{"compound": "Hf3P2Se2S", "space_group": "Amm2", "method": "PET-OMat-S (machine-learned potential)", "average volume per atom [Å^3/atom]": 20.5}
{"compound": "Mn3Co3AsSbP", "space_group": "P-6", "method": "MACE-MPA-0 (machine-learned potential)", "average volume per atom [Å^3/atom]": 13.3}
{"compound": "YIn3N4", "space_group": "R-3m", "method": "PET-OMAD-S+D3(BJ) (machine-learned potential)", "average volume per atom [Å^3/atom]": 12.7}
{"compound": "Sc3InGa2N6", "space_group": "C2", "method": "PET-OMat-S+D3(BJ) (machine-learned potential)", "average volume per atom [Å^3/atom]": 11.0}
{"compound": "Ta2MoCo9", "space_group": "R-3m", "method": "EAM (force field)", "average volume per atom [Å^3/atom]": 12.2}
{"compound": "Ga4Al4Si3GeO20", "space_group": "P1", "method": "r2SCAN meta-GGA", "average volume per atom [Å^3/atom]": 11.3}
{"compound": "Mg3ZnTe4", "space_group": "P-43m", "method": "PBE+D3", "average volume per atom [Å^3/atom]": 32.6}
{"compound": "La3LuN4", "space_group": "Pm-3m", "method": "PET-OMat-S+D3(BJ) (machine-learned potential)", "average volume per atom [Å^3/atom]": 17.1}
{"compound": "InGaAl2As2Sb2", "space_group": "Pm", "method": "DFT-LDA", "average volume per atom [Å^3/atom]": 26.5}
{"compound": "HfTi2SnO8", "space_group": "P3m1", "method": "MACE-MPA-0 (machine-learned potential)", "average volume per atom [Å^3/atom]": 27.6}
{"compound": "AgInTe2", "space_group": "R3m", "method": "PET-OMat-S (machine-learned potential)", "average volume per atom [Å^3/atom]": 35.3, "lab value": "AgInTe2 (I-42d): volume = 33.02 Å³/atom (diffraction)"}
{"compound": "zinc metastannate (ZnSnO3)", "space_group": "C2/m", "method": "GGA-PBE", "average volume per atom [Å^3/atom]": 12.8}
{"compound": "FeCo5", "space_group": "P2/m", "method": "PET-OMat-S (machine-learned potential)", "average volume per atom [Å^3/atom]": 11.0}
{"compound": "cubic BaZrO3", "space_group": "Pm-3m", "method": "GGA-PBEsol", "average volume per atom [Å^3/atom]": 14.7, "lab value": "volume = 14.73 Å³/atom (diffraction)"}
{"compound": "Al3GaTe4", "space_group": "I-42m", "method": "GGA-PBEsol", "average volume per atom [Å^3/atom]": 25.9}
{"compound": "CdAl2HfO6", "space_group": "P-3m1", "method": "GGA-PBE", "average volume per atom [Å^3/atom]": 11.5}